Computed values

BaRuIrAs2 in I-4m2, #119 by PBEsol → resistivity–mean free path product in the basal plane 17.55 10⁻¹⁶ Ω m², ρλ product along [001] 25.30 10⁻¹⁶ Ω m², Voigt-Reuss-Hill Poisson ratio ν_VRH 0.282, aggregate compressional wave velocity VP 4.078 km/s, polycrystalline transverse sound velocity 2.246 km/s, ΘD (elastic) 270.7 K
MoAu6Zn in P4/mmm, #123 by HSE06 (remark: without LO-TO splitting) → top zone-centre optical mode 160 cm-1
Cu2Sb-type MnAlGe in P4/nmm, #129, uniaxially strained by +2% along [001], zero transverse strain by r²SCAN+rVV10 → computed band gap Eg 0.0 eV [measured: unstrained MnAlGe (P4/nmm): band gap 0 eV (metallic, no gap)]
P2S in C2/m, #12 by r²SCAN+D3(BJ) → computed band gap Eg 0.7 eV